compound  symmetry  theory  result  measured
TiIrF5  P-1  r²SCAN+U  density 6.14 g/cm³; energy above competing phases 81 meV/atom; states at Fermi level 0.25 per eV per atom  -
Al4As2Se3  No. 5  r²SCAN+rVV10  volume 23.9 Å³ per atom  -
Co2RhSb3  No. 193  r²SCAN+rVV10  density 9.35 g/cm³; energy above competing phases 104 meV/atom; cohesive energy 4.22 eV/atom; states at Fermi level 0.47 per eV per atom  -
NaBa2Fe3O7  No. 113  r²SCAN+U  volume 15.3 Å³ per atom  -
Mn2MoF7  No. 5  r2SCAN meta-GGA  weak magnetisation μ0M 8.2 mT  -
GeS  P63mc  r2SCAN meta-GGA  volume 29.2 Å³ per atom  GeS (Pnma): volume = 20.48 Å³/atom (diffraction)
TiSnO4  No. 65  r2SCAN meta-GGA  bulk modulus 221 GPa  -
SmPtGeBr7  No. 11  r²SCAN+rVV10  volume 31.0 Å³ per atom  -
Sn2MoO4  No. 60  r²SCAN+rVV10  density 6.48 g/cm³; energy above competing phases 145 meV/atom; cohesive energy 5.09 eV/atom  -
YNbF6  No. 225  r2SCAN meta-GGA  volume 19.3 Å³ per atom  -
LaGa3O3  No. 2  r2SCAN meta-GGA  energy of formation -2.04 eV per atom  -
FeF3  P6/mmm  r²SCAN+U  volume 15.6 Å³ per atom  FeF3 (R-3c): volume = 12.98 Å³/atom (diffraction)
GeReO4  No. 12  HSE06 hybrid DFT  calculated least direct gap 2.49 eV  -
Mn2Rh2H (0 1 0) surface  No. 64  r2SCAN meta-GGA  work function 4.49 eV  -
KGd4H3Br8  P21/m  r2SCAN meta-GGA  energy of formation -1.70 eV per atom  -
CuNiFeKrS4  No. 147  r²SCAN+rVV10  energy of formation -0.36 eV per atom  -